AlMoNi2 (P4/mmm) / AM05 / density of states within about 0.2 eV of the Fermi level: 0.766 states/eV per atom / mean Fermi velocity: 3.904 10⁵ m/s
Bi2CdSe2Te2 (C2) / PET-OMat-S (machine-learned potential) (remark: without LO-TO splitting) / highest zone-center phonon frequency: 155 cm-1
C2RhY (Amm2), uniaxially strained by -1% along [010] / r2SCAN (remark: without LO-TO splitting) / highest zone-center phonon frequency: 1439 cm-1
C3VZr2 (P4/mmm) / PET-OMat-S (machine-learned potential) (remark: without LO-TO splitting) / highest zone-center phonon frequency: 738 cm-1
CaMgSi (P6_3mc) / rMS-RPBEl / theoretical band gap: 0.00 eV; vs measured: CaMgSi (Pnma): band gap 0.26 eV (photoemission)
gamma′-AlNi3, +2.4% biaxial strain parallel to (110) / SOGGA / density of states within about 0.2 eV of the Fermi level: 0.930 states/eV per atom / mean Fermi velocity: 2.329 10⁵ m/s / spin polarisation near the Fermi level: -40.35 % / largest spin moment on one atom: 0.250 μB / energy relative to the unstrained cell: 15.25 meV/atom / mean in-plane stress, positive in tension: 9.273 GPa; vs measured: unstrained AlNi3 (cubic Cu3Au type (L1_2), Pm-3m): ordered moment 0.075 μB (for Ni, magnetisation)
SrSn5 (P6/mmm) / PBEsol / lowest optical phonon at the zone centre (negative if imaginary): 38.84 cm⁻¹
CuHfNbRu (Pmmm) / MACE-MPA-0 (machine-learned potential) / shear modulus (Hill average): 28.00 GPa / Young's modulus (Hill average): 78.93 GPa / Poisson's ratio (Hill average): 0.409 / longitudinal speed of sound in a polycrystal: 4.048 km/s / transverse speed of sound in a polycrystal: 1.585 km/s / elastic Debye temperature: 211.2 K
Li3N (Pm-3m), uniaxially strained by +2% along [001] / PET-MAD-S 1.6 (machine-learned potential) / energy relative to the unstrained cell: 1.962 meV/atom / uniaxial stress, positive in tension: 2.110 GPa
MoN4Ti2V (P3m1) / HSE06 / net magnetic moment: 0.41 μB/atom
NbSiTi (I4/mmm) / PBEsol / lowest optical phonon at the zone centre (negative if imaginary): 136.0 cm⁻¹
Co2LiSi (Fm-3m) / PBEsol / formation energy: -0.46 eV/atom
SSbTi2 (R3m) / r2SCAN+rVV10 / density of states within about 0.2 eV of the Fermi level: 0.636 states/eV per atom / mean Fermi velocity: 3.934 10⁵ m/s
B4HfZr (P6/mmm), in the HfTaB4 lattice / TM / density of states within about 0.2 eV of the Fermi level: 0.093 states/eV per atom
ZrMoSe3Te (P3m1), +1% biaxial strain in the (0001) plane, other dimensions held / LDA / density of states within about 0.2 eV of the Fermi level: 0.389 states/eV per atom / energy relative to the unstrained cell: 1.458 meV/atom / mean in-plane stress, positive in tension: 1.292 GPa
Bi2CaO4 (R-3m) / rVV10 / mean electron effective mass: 1.80 m_e